Relaxed structures from a DFT study of interstitial Pt in BeO (P63mc)

They can include metastable forms and reference structures, such as a clean host or a free molecule. Learned potentials proposed many of the starting structures, and made any amorphous part.

A periodic cell (Be52O52Pt), relaxed in DD-RSH-CAM with forces of up to 0.13 eV/Å left:
105
Lattice="6.7271 6.991 0 -2.6908 9.3213 0 4.0363 2.3303 8.741" pbc="T T T"
Be 0.087 1.645 0.027
Be -1.219 8.537 0.034
Be 1.38 8.54 0.012
Be 4.061 8.537 0.013
Be 0.006 10.827 0.009
Be 2.71 10.843 0.009
Be 4.031 13.185 0.015
Be 2.5 6.229 0.128
Be 5.785 6.429 0.086
Be 1.27 13.012 0.125
O 3.607 5.177 0.157
O 5.436 6.228 1.61
O 5.384 10.86 1.646
O 1.365 3.893 1.652
O -0.037 6.194 1.653
O -1.325 8.537 1.703
O 1.341 8.549 1.658
O 4.035 8.527 1.654
O 6.764 8.55 1.699
O -0.016 10.834 1.692
O 2.713 10.825 1.661
O 4.021 13.169 1.655
Be 3.97 5.385 1.765
O 2.551 6.296 1.772
O 1.361 13.02 1.764
Be 2.68 3.072 2.233
Be 1.308 5.436 2.241
Be 0.027 7.736 2.176
Be 2.666 7.786 2.238
Be 5.359 7.756 2.17
Be -1.34 10.076 2.174
Be 1.359 10.075 2.187
Be 4.049 10.071 2.187
Be 6.742 10.126 2.168
Be 2.701 12.357 2.235
Be 5.367 12.41 2.186
Be 4.019 14.707 2.172
O 2.669 3.097 3.844
O 0.025 7.709 3.806
O 5.325 7.739 3.776
O 1.367 10.068 3.82
O 4.053 10.076 3.842
O 6.712 10.127 3.8
O 5.372 12.415 3.844
O 3.989 14.691 3.779
O 1.323 5.406 3.873
O 4.015 5.418 3.859
O 2.674 7.771 3.87
O 2.696 12.378 3.87
O 8.039 7.725 4.009
Be 6.547 8.63 4.241
Be 5.371 15.308 4.242
Be 5.319 6.168 4.322
Be 1.348 3.87 4.388
Be 4.043 3.906 4.354
Be 2.702 6.184 4.357
Be 1.342 8.526 4.381
Be 3.999 8.528 4.378
Be 2.717 10.845 4.389
Be 0.104 10.911 4.356
Be 5.376 10.88 4.383
Be 4.014 13.151 4.38
Be 6.732 13.161 4.396
Be 7.648 7.506 5.586
O 6.499 8.552 5.827
O 5.279 15.308 5.829
O 0.319 11.034 5.901
O 4.091 3.933 6.033
O 2.679 6.202 6.034
O 5.377 6.209 6.005
O 1.319 8.537 6.025
O 3.977 8.528 6.024
O 2.775 10.848 6.034
O 5.414 10.859 6.031
O 8.092 10.851 6.032
O 4.028 13.141 6.025
O 6.73 13.185 6.038
Be 5.291 7.752 6.539
Be 3.985 14.667 6.542
Be 2.772 3.178 6.551
Be 4.044 5.454 6.55
Be 2.654 7.745 6.557
Be 6.754 10.05 6.564
Be 1.453 10.088 6.558
Be 4.079 10.08 6.565
Be 2.707 12.402 6.559
Be 5.394 12.4 6.566
Be 8.073 12.415 6.564
Be 6.691 14.759 6.564
Pt 8.554 8.028 7.327
O 6.695 5.338 8.193
O 4.07 5.479 8.219
O 2.661 7.75 8.208
O 5.297 7.777 8.185
O 4.098 10.085 8.224
O 6.733 10.083 8.228
O 2.722 12.408 8.234
O 5.395 12.408 8.222
O 8.08 12.412 8.212
O 6.708 14.72 8.226
O 1.547 10.099 8.271
O 9.552 10.244 8.268
Be 5.406 6.237 8.736
Be 3.992 8.526 8.74
Be 9.42 13.199 8.737

A periodic cell (Be52O52Pt, charge -1, net moment 1 μB), relaxed in DD-RSH-CAM:
105
Lattice="6.7271 6.991 0 -2.6908 9.3213 0 4.0363 2.3303 8.741" pbc="T T T"
Be 0.006 1.557 0.003
Be -0.03 6.238 0.011
Be 4.042 8.546 0.008
Be 2.643 10.854 0.028
Be 5.356 10.884 0.01
Pt -1.494 8.477 1.185
O 1.318 3.901 1.637
O 4.01 3.906 1.637
O 2.654 6.191 1.641
O 5.225 6.209 1.649
O 1.475 8.46 1.593
O 4.059 8.548 1.648
O 5.336 10.895 1.649
O -0.011 11.041 1.578
O 0.017 6.16 1.669
O 6.693 8.635 1.661
O 2.624 10.826 1.664
O 3.91 13.092 1.658
Be 2.682 3.174 2.152
Be 1.329 5.41 2.187
Be 3.958 5.437 2.178
Be 2.749 7.744 2.157
Be 5.395 7.776 2.179
Be 3.98 10.102 2.171
Be 6.677 10.151 2.182
Be 2.608 12.34 2.175
Be 5.344 12.449 2.178
Be 3.744 14.608 2.24
Be 1.097 9.956 2.253
Be 1.39 1.035 2.361
Be 0.225 7.696 2.367
O -0.416 9.096 2.721
O 2.694 3.145 3.818
O 1.371 5.376 3.849
O 4.028 5.447 3.834
O 2.721 7.745 3.819
O 5.363 7.789 3.833
O 4.002 10.103 3.846
O 6.667 10.175 3.836
O 5.355 12.434 3.828
O 4.003 14.767 3.825
O 1.337 10.097 3.93
O 2.663 12.421 3.854
O 0.169 7.531 4.008
O 7.945 8.06 4.005
Be 5.501 15.622 4.1
Be 4.015 3.909 4.346
Be 4.021 8.528 4.34
Be 2.663 10.874 4.347
Be 5.346 10.911 4.342
Be 4.045 13.23 4.349
Be 1.337 3.87 4.368
Be 2.683 6.198 4.37
Be 5.378 6.242 4.369
Be 1.379 8.468 4.409
Be 6.625 8.651 4.435
Be -0.049 10.953 4.407
Be 6.752 13.086 4.442
O 4.005 3.922 5.98
O 2.671 6.213 6.028
O 5.367 6.229 6.011
O 1.348 8.498 6.008
O 4.015 8.517 5.98
O 9.377 8.593 6.005
O 5.382 10.891 5.98
O 8.065 10.871 6.027
O 4.052 13.241 5.972
O 5.398 15.565 5.989
O 6.652 8.58 6.068
O 2.676 10.883 6.101
O 6.713 13.145 6.076
Be 1.209 10.03 6.421
Be 2.685 12.567 6.447
Be 8.031 7.776 6.521
Be 4.121 10.041 6.453
Be 6.692 14.735 6.529
Be 4.06 14.808 6.506
Be 2.679 3.125 6.56
Be 4.019 5.459 6.554
Be 2.675 7.758 6.563
Be 5.353 7.768 6.569
Be 6.722 10.112 6.568
Be 5.363 12.423 6.563
Be 8.06 12.416 6.586
Be 2.646 10.867 7.873
O 4.115 10.055 8.033
O 2.688 12.546 8.026
O 7.895 16.995 7.978
O 4.011 5.457 8.198
O 6.712 5.476 8.158
O 2.666 7.775 8.208
O 5.348 7.77 8.205
O 8.028 7.775 8.184
O 6.746 10.103 8.193
O 9.422 10.106 8.202
O 5.344 12.414 8.199
O 8.058 12.424 8.223
O 6.681 14.724 8.196
Be 5.359 6.228 8.726
Be 6.703 8.541 8.726
Be 9.389 8.539 8.714
Be 5.391 10.855 8.719
Be 4.016 13.25 8.701
Be 5.357 15.545 8.713
Be 8.021 15.524 8.721

A periodic cell (Be52O52Pt, charge -2), relaxed in DD-RSH-CAM with forces of up to 0.13 eV/Å left:
105
Lattice="6.7271 6.991 0 -2.6908 9.3213 0 4.0363 2.3303 8.741" pbc="T T T"
Be 0.005 6.191 0.003
Be 2.716 6.227 0.011
Be -1.303 8.526 0.013
Be 1.392 8.533 0.007
Be 0.024 10.84 0.024
Be 1.354 13.192 0.022
Be 4.072 13.186 0.013
Be 5.333 10.634 0.132
O 4.804 9.318 0.789
Pt 6.629 8.526 1.629
O 2.786 10.836 1.617
O 1.432 3.938 1.661
O 5.324 6.115 1.667
O 0.069 6.249 1.672
O 2.698 6.182 1.673
O -1.263 8.446 1.66
O 1.376 8.517 1.668
O 0.169 10.82 1.671
O 1.366 13.149 1.666
O 4.045 13.235 1.667
O 5.515 11.124 1.782
Be 4.174 9.917 2.051
Be 2.714 3.042 2.188
Be 1.381 5.444 2.183
Be 4.016 5.353 2.19
Be 0.045 7.749 2.19
Be 1.484 10.063 2.185
Be 2.752 12.375 2.174
Be 5.408 12.543 2.225
Be 4.05 14.772 2.192
Be -1.107 9.98 2.309
Be 6.777 10.418 2.337
Be 2.556 7.661 2.363
Be 5.114 7.497 2.482
O 3.862 8.343 2.463
O 2.721 3.062 3.844
O 1.341 5.391 3.842
O 4.042 5.402 3.846
O -0.015 7.764 3.847
O 1.416 10.057 3.849
O 2.718 12.405 3.833
O 4.09 10.145 3.941
O 6.753 10.14 3.937
O 5.389 12.471 3.871
O 4.05 14.739 3.857
O 2.488 7.64 4.016
O 5.431 7.652 4.043
O 8.195 7.69 3.956
Be 3.978 8.52 4.112
Be 4.069 3.848 4.343
Be 6.784 8.503 4.345
Be 6.716 13.218 4.348
Be 1.371 3.858 4.381
Be 2.672 6.159 4.414
Be 0.075 10.816 4.387
Be 2.753 10.837 4.379
Be 5.385 10.889 4.413
Be 4.056 13.197 4.372
Be 5.396 15.496 4.422
Be 5.414 6.148 4.459
Be 1.301 8.515 4.458
O 6.688 13.241 5.936
O 4.079 3.854 5.981
O 2.723 6.183 5.999
O 6.764 8.538 6.047
O 2.707 10.841 6.027
O 8.099 10.859 5.982
O 4.057 13.191 6.012
O 6.768 17.809 5.998
O 5.417 6.166 6.061
O 1.327 8.537 6.086
O 4.039 8.521 6.086
O 5.41 10.879 6.062
O 5.376 15.508 6.067
Be 2.715 3.043 6.423
Be 8.046 12.485 6.4
Be 4.049 5.448 6.519
Be 5.381 7.769 6.545
Be 6.746 10.084 6.543
Be 2.754 12.376 6.5
Be 2.719 7.75 6.599
Be 8.085 7.749 6.562
Be 1.372 10.076 6.588
Be 4.061 10.051 6.557
Be 5.402 12.422 6.556
Be 4.048 14.727 6.597
Be 6.727 14.75 6.588
O 7.912 12.574 7.88
O 9.449 9.994 7.973
O 4.081 5.444 8.102
O 2.768 12.38 8.107
O 6.739 5.41 8.239
O 2.701 7.781 8.229
O 5.414 7.765 8.217
O 8.08 7.752 8.218
O 4.08 10.087 8.218
O 6.782 10.11 8.206
O 5.382 12.42 8.201
O 6.713 14.781 8.226
O 8.096 17.087 8.233
Be 4.062 3.836 8.325
Be 8.167 11.006 8.393
Be 5.386 6.206 8.739
Be 9.427 8.542 8.722
Be 6.736 13.207 8.687

A periodic cell (Be52O52Pt, charge -3, net moment 1 μB), relaxed in DD-RSH-CAM with forces of up to 0.12 eV/Å left:
105
Lattice="6.7271 6.991 0 -2.6908 9.3213 0 4.0363 2.3303 8.741" pbc="T T T"
Be 1.333 3.854 0.016
Be 0.006 6.187 0.013
Be 2.715 6.218 0.007
Be 5.407 6.237 0
Be -1.31 8.544 0.01
Be 1.393 8.536 0.016
Be 0.014 10.842 0.018
Be 1.356 13.198 0.034
Be 4.073 13.195 0.016
Be 5.336 10.609 0.126
O 4.814 9.287 0.772
Pt 6.612 8.518 1.581
O 2.786 10.833 1.619
O 1.415 3.925 1.683
O 5.324 6.13 1.693
O 0.064 6.245 1.685
O 2.692 6.18 1.687
O -1.256 8.438 1.662
O 1.371 8.512 1.677
O 0.173 10.821 1.67
O 1.362 13.152 1.678
O 4.039 13.239 1.671
O 5.498 11.12 1.773
Be 4.223 9.893 2.051
Be 2.701 3.041 2.191
Be 1.375 5.433 2.193
Be 4.018 5.366 2.201
Be 0.042 7.745 2.204
Be 1.484 10.06 2.189
Be 2.75 12.372 2.174
Be 5.405 12.538 2.229
Be 4.047 14.786 2.195
Be -1.122 9.984 2.266
Be 2.557 7.66 2.37
Be 6.737 10.383 2.382
Be 5.129 7.543 2.535
O 3.85 8.36 2.467
O 2.716 3.062 3.849
Be 6.756 8.518 3.781
O 1.421 10.055 3.849
O 2.721 12.406 3.832
O 1.347 5.404 3.853
O 4.035 5.394 3.859
O -0.015 7.758 3.86
O 5.389 12.476 3.872
O 4.047 14.748 3.859
O 5.522 17 3.92
O 2.492 7.643 4.026
O 4.097 10.147 3.964
O 6.757 10.203 3.978
O 5.382 7.637 4.101
Be 3.982 8.521 4.129
Be 4.065 3.846 4.341
Be 1.368 3.872 4.402
Be 2.672 6.163 4.421
Be 0.061 10.811 4.38
Be 2.756 10.831 4.376
Be 5.39 10.889 4.442
Be 4.064 13.207 4.363
Be 6.717 13.216 4.358
Be 5.392 15.514 4.423
Be 5.41 6.15 4.48
Be 1.301 8.514 4.46
O 6.691 13.239 5.949
O 4.083 3.848 5.973
O 2.724 6.189 6.004
O 2.706 10.828 6.01
O 8.1 10.872 5.996
O 4.073 13.198 5.99
O 6.762 17.801 5.984
O 5.42 6.156 6.075
O 1.323 8.537 6.088
O 4.034 8.524 6.112
O 5.401 10.884 6.085
O 5.377 15.513 6.069
O 6.754 8.539 6.208
Be 2.704 3.035 6.403
Be 8.052 12.486 6.413
Be 4.052 5.453 6.517
Be 2.779 12.365 6.451
Be 2.724 7.757 6.612
Be 5.407 7.786 6.557
Be 8.055 7.766 6.578
Be 4.061 10.046 6.573
Be 1.364 10.079 6.581
Be 6.74 10.056 6.556
Be 5.404 12.421 6.566
Be 4.05 14.733 6.597
Be 6.722 14.757 6.591
O 9.436 9.986 7.934
O 7.925 12.588 7.896
O 2.835 12.349 8.015
O 4.071 5.444 8.082
Be 4.12 3.787 8.249
O 6.744 5.412 8.238
O 2.696 7.791 8.235
O 4.082 10.084 8.232
O 6.78 10.126 8.243
O 5.394 12.43 8.209
O 6.716 14.785 8.23
O 8.098 17.089 8.226
O 5.397 7.746 8.262
O 8.1 7.747 8.258
Be 8.172 10.987 8.376
Be 6.741 13.213 8.697

A periodic cell (Be52O52Pt, charge -4), relaxed in DD-RSH-CAM with forces of up to 0.28 eV/Å left:
105
Lattice="6.7271 6.991 0 -2.6908 9.3213 0 4.0363 2.3303 8.741" pbc="T T T"
Be 1.343 3.843 0.01
Be 1.364 13.227 0.029
Be 4.087 13.245 0.012
Be 5.6 6.492 0.129
Be 5.34 10.582 0.141
Be -1.745 8.955 0.279
O 4.811 9.257 0.769
Pt 6.62 8.398 1.501
O 2.781 10.824 1.615
O 1.408 3.892 1.675
O 0.071 6.22 1.683
O 2.679 6.165 1.691
O -1.235 8.389 1.738
O 1.385 8.501 1.681
O 0.151 10.8 1.655
O 1.349 13.123 1.685
O 4.042 13.226 1.676
O 5.28 6.059 1.788
O 5.493 11.096 1.764
Be 4.239 9.872 2.053
Be 2.692 3.019 2.182
Be 3.984 5.331 2.217
Be 1.365 5.409 2.179
Be 0.066 7.717 2.195
Be 1.478 10.045 2.178
Be 2.749 12.363 2.168
Be 5.414 12.521 2.213
Be 4.038 14.759 2.236
Be -1.118 9.934 2.296
Be 2.565 7.648 2.372
Be 6.716 10.303 2.374
Be 5.124 7.492 2.53
O 3.866 8.339 2.478
Be 6.766 8.563 3.72
O 2.712 3.056 3.843
O 1.348 5.409 3.841
O 1.424 10.053 3.842
O 2.724 12.403 3.829
O 4.021 5.387 3.88
O -0.002 7.756 3.875
O 5.394 12.476 3.863
O 4.051 14.738 3.885
O 5.518 17.003 3.917
O 2.499 7.64 4.033
O 4.1 10.146 3.954
O 6.746 10.215 3.974
O 5.42 7.641 4.082
Be 4.005 8.518 4.168
Be 4.067 3.842 4.339
Be 1.351 3.888 4.374
Be 2.672 6.16 4.429
Be 0.062 10.802 4.376
Be 2.761 10.825 4.382
Be 5.39 10.895 4.44
Be 4.073 13.202 4.364
Be 6.722 13.218 4.358
Be 5.398 15.515 4.433
Be 5.418 6.153 4.485
Be 1.309 8.514 4.467
O 8.076 10.903 5.944
O 4.086 3.847 5.957
O 2.731 6.189 6.015
O 2.716 10.831 6.009
O 4.09 13.202 5.978
O 6.702 13.248 5.95
O 6.764 17.799 5.963
O 5.418 6.154 6.08
O 1.33 8.549 6.093
O 4.042 8.515 6.07
O 5.41 10.899 6.066
O 5.383 15.519 6.072
O 6.755 8.548 6.213
Be 2.664 3.044 6.318
Be 2.8 12.363 6.441
Be 8.056 12.492 6.414
Be 4.056 5.44 6.53
Be 2.73 7.77 6.615
Be 5.415 7.79 6.569
Be 8.059 7.783 6.628
Be 4.082 10.042 6.616
Be 1.371 10.104 6.608
Be 6.737 10.064 6.554
Be 5.415 12.422 6.561
Be 4.06 14.737 6.598
Be 6.729 14.772 6.599
O 9.33 10.041 7.808
O 7.94 12.598 7.902
O 2.865 12.413 7.977
O 4.073 5.398 8.111
Be 4.038 3.716 8.185
O 6.756 5.404 8.234
O 2.703 7.815 8.226
O 4.218 10.018 8.186
O 6.797 10.133 8.236
O 5.416 12.434 8.198
O 6.724 14.795 8.232
O 8.08 17.123 8.229
O 5.398 7.71 8.254
O 8.064 7.737 8.262
Be 8.156 10.995 8.353
Be 4.059 8.55 8.73
Be 6.766 8.535 8.731
Be 5.426 10.833 8.735
Be 4.084 13.167 8.723
Be 6.749 13.223 8.694

A periodic cell (Be52O52Pt), relaxed in HSE06 with forces of up to 0.16 eV/Å left:
105
Lattice="6.7271 6.991 0 -2.6908 9.3213 0 4.0363 2.3303 8.741" pbc="T T T"
Be -1.349 8.527 0.012
Be 1.31 8.53 0.011
Be 0.024 10.842 0.022
Be 2.685 10.881 0.015
Be 5.383 10.861 0.019
Be 1.323 13.15 0.012
Be 4.042 13.162 0.027
Be 4.959 7.506 1.212
O 5.283 5.983 1.454
O 3.807 8.558 1.452
O 7.039 8.7 1.522
O 2.687 6.208 1.625
O 1.398 3.934 1.653
O -0.007 6.2 1.653
O -1.374 8.535 1.655
O 1.286 8.529 1.653
O 0.08 10.847 1.665
O 2.723 10.86 1.661
O 5.398 10.851 1.661
O 1.337 13.139 1.654
O 4.04 13.185 1.667
Be 2.703 3.078 2.189
Be 3.985 5.346 2.174
Be 1.353 5.454 2.18
Be -0.037 7.745 2.184
Be 2.602 7.752 2.17
Be 4.066 10.044 2.196
Be -1.246 10.082 2.197
Be 1.388 10.08 2.198
Be 6.799 10.167 2.186
Be 2.703 12.402 2.198
Be 5.382 12.414 2.19
Be 3.997 14.765 2.196
Pt 5.854 8.024 2.95
O 4.006 5.341 3.82
O 1.38 5.479 3.844
O -0.031 7.748 3.833
O 2.61 7.778 3.81
O 5.39 12.412 3.838
O 2.719 3.086 3.862
O 8.271 7.763 3.902
O 1.407 10.086 3.854
O 4.045 10.083 3.858
O 6.857 10.245 3.896
O 2.704 12.41 3.852
O 4.018 14.722 3.857
Be 4.043 3.837 4.384
Be 1.436 3.973 4.401
Be 2.723 6.24 4.364
Be 1.3 8.526 4.367
Be 0.124 10.87 4.41
Be 2.727 10.871 4.382
Be 5.406 10.866 4.381
Be 4.057 13.174 4.379
Be 6.73 13.198 4.364
Be 5.374 15.515 4.385
Be 5.315 6.024 4.502
O 4.959 7.512 4.539
Be 3.852 8.565 4.505
Be 7.115 8.75 4.461
O 2.711 6.224 6.019
O 1.307 8.522 6.02
O 6.782 8.559 5.993
O 2.686 10.881 6.025
O 5.379 10.858 6.023
O 4.06 13.154 6.029
O 6.73 13.19 6.014
O 5.367 15.497 6.026
O 4.019 3.842 6.061
O 5.399 6.027 6.145
O 9.438 8.535 6.076
O 8.107 10.882 6.07
Be 5.322 7.719 6.236
O 3.894 8.629 6.152
Be 8.058 7.715 6.54
Be 1.375 10.064 6.543
Be 6.706 10.089 6.537
Be 8.087 12.459 6.535
Be 2.694 3.084 6.566
Be 4.022 5.402 6.598
Be 2.65 7.766 6.611
Be 4.013 10.123 6.609
Be 2.705 12.408 6.555
Be 5.396 12.401 6.558
Be 4.052 14.684 6.607
Be 6.711 14.739 6.558
O 8.023 7.699 8.15
O 6.669 10.068 8.147
O 4.012 5.429 8.211
O 6.732 5.385 8.242
O 2.669 7.736 8.244
O 5.361 7.747 8.184
O 4.021 10.103 8.241
O 2.712 12.397 8.187
O 5.4 12.407 8.212
O 8.061 12.463 8.168
O 6.719 14.747 8.214
O 8.104 17.03 8.173
O 9.386 10.056 8.358
Be 9.411 8.315 8.604
Be 7.894 10.963 8.602
Be 4.134 3.917 8.715
Be 5.387 6.229 8.719
Be 4.043 8.517 8.72
Be 6.67 8.5 8.687

A periodic cell (Be52O52Pt), relaxed in DD-RSH-CAM with forces of up to 0.47 eV/Å left:
105
Lattice="6.7271 6.991 0 -2.6908 9.3213 0 4.0363 2.3303 8.741" pbc="T T T"
Be -1.349 8.529 0.013
Be 1.304 8.528 0.006
Be 0.026 10.846 0.017
Be 2.685 10.875 0.009
Be 5.387 10.862 0.017
Be 1.326 13.15 0.005
Be 4.045 13.162 0.024
Be 4.958 7.506 1.215
O 5.279 5.987 1.46
O 3.809 8.551 1.454
O 7.049 8.706 1.526
O 2.691 6.211 1.637
O 1.339 13.137 1.649
O 1.402 3.931 1.664
O -0.01 6.203 1.669
O -1.373 8.539 1.657
O 1.287 8.531 1.651
O 5.399 10.849 1.661
O 0.086 10.85 1.661
O 2.722 10.861 1.657
O 4.038 13.182 1.665
Be 2.709 3.081 2.191
Be 3.985 5.34 2.172
Be 1.356 5.453 2.179
Be -0.036 7.748 2.186
Be 2.599 7.754 2.169
Be 4.06 10.049 2.193
Be -1.236 10.09 2.187
Be 1.388 10.081 2.196
Be 6.807 10.171 2.18
Be 2.703 12.4 2.199
Be 5.382 12.415 2.191
Be 4 14.757 2.194
Pt 5.86 8.026 2.942
O 4.003 5.339 3.822
O 1.376 5.479 3.848
O -0.032 7.749 3.837
O 2.602 7.774 3.813
O 5.388 12.412 3.839
O 2.722 3.086 3.866
O 8.272 7.77 3.898
O 1.407 10.086 3.856
O 4.045 10.08 3.857
O 6.861 10.245 3.896
O 2.705 12.406 3.855
O 4.018 14.723 3.857
Be 4.043 3.837 4.38
Be 1.433 3.976 4.397
Be 2.714 6.234 4.369
Be 1.299 8.526 4.369
Be 0.125 10.867 4.405
Be 2.728 10.867 4.383
Be 5.407 10.868 4.384
Be 4.056 13.175 4.38
Be 6.727 13.199 4.367
Be 5.377 15.519 4.386
Be 5.306 6.017 4.497
O 4.946 7.504 4.529
Be 3.84 8.558 4.497
Be 7.129 8.76 4.457
O 2.71 6.221 6.027
O 1.307 8.524 6.023
O 6.782 8.559 5.982
O 2.685 10.88 6.029
O 5.377 10.858 6.024
O 4.058 13.156 6.031
O 6.729 13.191 6.017
O 5.369 15.5 6.026
O 4.02 3.839 6.063
O 5.4 6.031 6.137
Be 5.318 7.716 6.133
O 9.44 8.539 6.074
O 3.898 8.623 6.142
O 8.106 10.88 6.069
Be 2.694 3.086 6.547
Be 8.057 7.716 6.543
Be 1.372 10.065 6.547
Be 6.701 10.087 6.541
Be 8.085 12.456 6.539
Be 4.028 5.402 6.6
Be 2.653 7.767 6.61
Be 4.011 10.115 6.606
Be 2.705 12.406 6.559
Be 5.394 12.402 6.557
Be 4.049 14.688 6.606
Be 6.713 14.739 6.56
O 6.666 10.069 8.147
O 4.019 5.432 8.211
O 6.733 5.388 8.24
O 2.672 7.736 8.242
O 8.025 7.7 8.15
O 5.361 7.751 8.238
O 4.016 10.101 8.238
O 2.71 12.402 8.192
O 5.396 12.405 8.211
O 8.062 12.457 8.171
O 6.721 14.741 8.218
O 8.1 17.032 8.177
O 9.384 10.055 8.379
Be 9.409 8.316 8.613
Be 7.891 10.959 8.608
Be 4.137 3.923 8.723
Be 5.392 6.239 8.727
Be 4.047 8.515 8.732
Be 6.667 8.499 8.695

A periodic cell (Be52O52Pt, charge +3, net moment 1 μB), relaxed in r2SCAN with forces of up to 0.34 eV/Å left:
105
Lattice="6.7271 6.991 0 -2.6908 9.3213 0 4.0363 2.3303 8.741" pbc="T T T"
Be 0.004 1.556 0.004
Be 1.33 3.897 0.013
Be 0.024 6.21 0.001
Be 2.7 6.219 0.009
Be 5.399 6.227 0.014
Be -1.328 8.547 0.006
Be 1.37 8.515 0.013
Be 4.05 8.533 0.013
Be 5.406 10.87 0.014
Be 4.101 13.234 0.051
Be -0.076 10.829 0.232
Be 2.82 10.854 0.239
Be 1.39 13.312 0.241
O 2.705 6.215 1.65
O 6.737 8.543 1.648
O 1.355 3.881 1.665
O 0.016 6.212 1.699
O 5.39 6.217 1.676
O -1.33 8.548 1.708
O 1.36 8.539 1.684
O 4.047 8.539 1.653
O 5.394 10.864 1.676
O 4.026 3.923 1.798
O 2.728 10.839 1.794
O -0.015 10.865 1.789
O 4.081 13.222 1.77
Be 0.033 7.774 2.112
Be 5.406 12.394 2.133
Be 4.029 14.781 2.138
Be 1.393 5.417 2.159
Be 4.029 5.465 2.233
Be 2.72 7.754 2.173
Be 5.389 7.787 2.167
Be -1.365 10.124 2.219
Be 1.354 10.094 2.241
Be 4.058 10.059 2.231
Be 6.753 10.085 2.173
Be 2.672 12.412 2.201
Be 2.681 3.117 2.264
O 1.377 5.411 3.819
O 2.731 7.749 3.831
O 5.388 7.8 3.827
O 6.76 10.066 3.828
O 2.638 12.398 3.822
O 2.679 3.105 3.896
O 4.008 5.446 3.86
O 0.036 7.773 3.924
O 8.068 7.783 3.852
O 1.353 10.108 3.871
O 4.031 10.061 3.861
O 5.39 12.373 3.91
O 4.004 14.779 3.913
Be 3.945 13.146 4.118
Be 6.798 13.144 4.137
Be 5.38 15.601 4.154
Be 5.224 6.319 4.304
Be 1.529 8.627 4.307
Be 5.4 10.671 4.305
Be 1.356 3.862 4.401
Be 4.008 3.88 4.395
Be 2.688 6.207 4.397
Be 4.048 8.532 4.4
Be 6.737 8.542 4.395
Be 0.009 10.889 4.405
Be 2.69 10.871 4.394
Be 5.329 12.279 5.64
Be 3.889 14.772 5.645
Be 6.869 14.822 5.64
O 3.92 13.13 5.786
O 6.76 13.168 5.888
O 5.381 15.565 5.893
O 4.029 3.878 6.043
O 2.676 6.211 6.045
O 5.33 6.24 5.963
O 4.041 8.531 6.045
O 6.739 8.53 6.041
O 1.411 8.567 5.972
O 5.383 10.803 5.966
O 2.692 10.865 6.045
O 8.067 10.877 6.046
O 9.42 8.526 6.051
Be 2.69 3.1 6.577
Be 4.025 5.423 6.571
Be 2.713 7.754 6.591
Be 5.389 7.777 6.579
Be 8.079 7.821 6.608
Be 1.352 10.103 6.59
Be 4.026 10.078 6.577
Be 6.742 10.089 6.576
Be 2.641 12.394 6.575
Be 8.123 12.392 6.606
Pt 5.409 13.975 7.192
O 4.057 5.438 8.208
O 2.71 7.771 8.241
O 5.399 7.757 8.219
O 8.09 7.754 8.238
O 4.058 10.104 8.23
O 6.733 10.105 8.209
O 9.429 10.098 8.219
O 2.725 12.436 8.23
O 8.078 12.436 8.235
O 8.096 17.09 8.241
O 6.795 5.417 8.48
O 5.408 12.482 8.491
O 6.781 14.784 8.603

A periodic cell (Be52O52Pt, charge +1, net moment 1 μB), relaxed in r2SCAN with forces of up to 0.30 eV/Å left:
105
Lattice="6.7271 6.991 0 -2.6908 9.3213 0 4.0363 2.3303 8.741" pbc="T T T"
Be -0.004 1.548 0.01
Be 1.233 3.902 0.024
Be 0.028 6.235 0.021
Be 5.394 6.207 0.03
Be 2.634 6.297 0.027
Be 4.068 8.506 0.016
Be -1.337 8.559 0.018
Be 1.333 8.569 0.018
Be -0.006 10.888 0.024
Be 5.358 10.868 0.013
O 3.051 12.222 0.086
Be 3.65 4.105 0.209
Be 2.772 10.725 0.157
Be 4.209 13.215 0.152
O 1.323 3.886 1.663
O 3.982 3.916 1.706
O 0.023 6.221 1.696
O 2.693 6.222 1.662
O 5.393 6.208 1.668
O 1.336 8.535 1.692
O 4.062 8.521 1.662
O -1.318 8.565 1.692
O 6.727 8.551 1.655
O 0.009 10.893 1.66
O 5.369 10.872 1.662
O 2.7 10.747 1.786
O 4.145 13.27 1.777
Be 2.727 12.409 2.069
Be 2.664 3.099 2.237
Be 1.37 5.428 2.18
Be 4.049 5.465 2.233
Be 0.009 7.764 2.17
Be 2.72 7.765 2.173
Be 5.398 7.761 2.195
Be -1.34 10.132 2.176
Be 1.331 10.099 2.212
Be 4.057 10.058 2.247
Be 6.71 10.1 2.197
Be 5.397 12.41 2.215
Be 4.05 14.781 2.22
O 1.385 5.4 3.808
O 2.745 7.755 3.805
O 5.402 7.77 3.848
O 8.073 7.811 3.804
O 1.344 10.137 3.841
O 6.725 10.11 3.847
O 2.694 12.438 3.826
O 5.362 12.386 3.839
O 4.008 14.772 3.832
O 2.693 3.097 3.859
O 4.039 5.442 3.853
O 4.051 10.078 3.884
O 0.03 7.752 3.989
Be 1.529 8.657 4.253
Be 6.722 12.992 4.254
Be 4.017 13.213 4.349
Be 5.276 15.612 4.311
Be 1.363 3.852 4.389
Be 4.051 3.876 4.369
Be 2.713 6.199 4.37
Be 5.359 6.228 4.387
Be 4.076 8.541 4.395
Be 6.718 8.575 4.375
Be -0.004 10.878 4.382
Be 2.71 10.914 4.369
Be 5.371 10.852 4.405
Be 7.158 14.512 5.536
O 1.543 8.565 5.885
O 6.804 13.03 5.885
O 5.025 15.757 5.851
O 4.035 3.878 6.029
O 2.672 6.212 6.024
O 5.274 6.236 6.034
O 9.413 8.524 6.03
O 4.067 8.562 6.038
O 6.672 8.64 6.03
O 8.096 10.836 6.034
O 2.691 10.895 6.035
O 5.362 10.906 6.048
O 4.029 13.237 6.022
Be 6.579 5.464 6.513
Be 7.989 7.895 6.519
Be 2.71 3.087 6.569
Be 3.993 5.425 6.567
Be 2.777 7.76 6.583
Be 5.371 7.796 6.572
Be 1.361 10.095 6.564
Be 4.034 10.116 6.571
Be 6.704 10.148 6.576
Be 2.688 12.434 6.569
Be 8.117 12.355 6.58
Be 5.376 12.451 6.564
Pt 6.2 15.072 7.257
O 3.996 5.427 8.215
O 6.603 5.469 8.25
O 2.776 7.772 8.219
O 5.38 7.788 8.231
O 4.039 10.116 8.233
O 6.709 10.136 8.232
O 9.437 10.066 8.215
O 8.103 12.349 8.211
O 2.697 12.431 8.224
O 5.399 12.459 8.233
O 8.086 17.062 8.231
O 8.001 7.858 8.251
